With PBE, we obtain for B2 rubidium fluoride a V/N of 20.6 Å3/atom. As measured, RbF (Fm-3m) has a volume of 22.43 Å³/atom (diffraction). With r2SCAN, we obtain for CrNi6Si [P4/mmm, tetragonal] (no spin) a shear modulus of 93 GPa and a modulus of elasticity of 247 GPa. Calculations on SrRu2Si2 [Fddd, orthorhombic] with r2SCAN yield a net spin moment of 0.00 μ_B/atom. Calculations on CsC2N2I3 [Pmmn, orthorhombic] with r2SCAN+rVV10 yield a ρ of 3.87 g/cc, an energy relative to the most stable decomposition products of 457 meV per atom and an energy of cohesion of 3.80 eV per atom. Calculations on RbAgUS3 [Cmcm, orthorhombic] with r2SCAN yield a net spin moment of 0.33 μ_B/atom. Calculations on RbK4I4Br [I4/m, tetragonal] with r2SCAN+rVV10 yield an enthalpy of formation of -1.75 eV per atom. With r2SCAN, we obtain for LiTl(CO3)2 [R-3, rhombohedral] a ρ of 5.31 g/cc, an energy relative to the most stable decomposition products of -56 meV per atom and an energy of cohesion of 5.07 eV per atom. With r2SCAN+rVV10, we obtain for Hg3GeO2F6 [P-3m1] a V/N of 16.0 Å3/atom. Calculations on titania(B) [C2/m, monoclinic] with r2SCAN yield a V/N of 11.9 Å3/atom. As measured, TiO2 (P42/mnm) has a volume of 10.38 Å³/atom (diffraction). With evGW0 from PBE, we obtain for RbBF4 [P42/nmc] a minimum direct band gap (evGW0) of 13.32 eV. Calculations on K3AsS4 [I-43m] with r2SCAN yield a net spin moment of 0.00 μ_B/atom. Calculations on BaLaNbVO6 [C2/m, monoclinic] with r2SCAN yield a V/N of 13.1 Å3/atom.